Compound & Space group & System & expt. & Theory & Remark & Result \\
\hline
CdZn$_{4}$S$_{2}$Te$_{3}$ & R3m, No. 160 & (10$\bar{1}$0)-plane biaxial strain: +1.6% & - & r²SCAN+SOC & - & energy relative to the unstrained structure 4.000 meV/atom; average in-plane normal stress (+ tensile, − compressive) 1.518 GPa \\
Sc$_{2}$N & R$\bar{3}$m, No. 166 & - & - & PET-OMat-S (machine-learned potential) & without LO-TO splitting & highest optical phonon frequency at Γ 461 cm^-1 \\
Lu$_{2}$TiO$_{5}$ & C2/c, No. 15 & - & - & DFT-PBEsol & - & ΔE$_{f}$ -3.40 eV per atom \\
SrCo2Al3 & P6/mmm & - & - & PBEsol+DMFT & - & max. long-lived d moment (PM state) 0.319 Bohr magnetons; largest instantaneous d-shell magnetic moment 1.378 Bohr magnetons; quasiparticle mass renormalisation 1.442 \\
PdSe2 & P21/c & - & PdSe2 (Pbca): volume 21.20 Å³/atom (diffraction) & r²SCAN+rVV10 & - & atomic volume 22.0 A^3/atom \\
BaS$_{2}$ & Immm, No. 71 & - & - & B3PW91 & - & calculated minimum direct band gap 2.894 eV \\
10H-SiC & P3m1, No. 156 & - & volume 10.34 Å³/atom (diffraction) & DFT (LDA) & - & atomic volume 10.1 A^3/atom \\
SrGaB$_{2}$S$_{5}$O & P1, No. 1 & - & - & DFT-PBEsol & - & DOS near E$_{F}$ (about ±0.4 eV) 0.185 states/eV per atom; shear modulus (VRH average) 19.50 GPa; Hill Young's modulus E$_{H}$ 51.60 GPa; ω$_{max}$(Γ) of the simulation cell 1251 cm^-1; VRH Poisson's ratio 0.323; longitudinal sound velocity v$_{l}$ (polycrystalline) 4.843 km s⁻¹ \\
TaPt & Cmcm, No. 63 & - & - & DFT-HSE06 & - & DOS near E$_{F}$ (about ±0.2 eV) 0.542 states/eV per atom; ⟨v$_{F}$⟩ 4.328 10⁵ m/s \\
YCo$_{2}$B$_{2}$ & I4/mmm, No. 139 & - & - & DFT-PBEsol & - & bulk resistivity × MFP, c direction 9.243 10⁻¹⁶ Ω m² \\
Ti$_{2}$WAl$_{3}$ & P$\bar{3}$m1, No. 164 & - & - & DFT-PBEsol & - & DOS near E$_{F}$ (about ±0.2 eV) 0.357 states/eV per atom; shear modulus (VRH average) 63.45 GPa; Hill Young's modulus E$_{H}$ 165.9 GPa; elastic stiffness constant C$_{11}$ 260.5 GPa; elastic stiffness constant C$_{12}$ 126.0 GPa; elastic stiffness constant C$_{13}$ 44.32 GPa \\
LaLuCu$_{2}$O$_{2}$Se$_{2}$ & P4mm, No. 99 & -2.4% strain along [100], no Poisson relaxation & - & PET-MAD-S 1.6 (machine-learned potential) & - & energy relative to the unstrained structure 4.906 meV/atom; uniaxial stress (tension positive) -4.046 GPa \\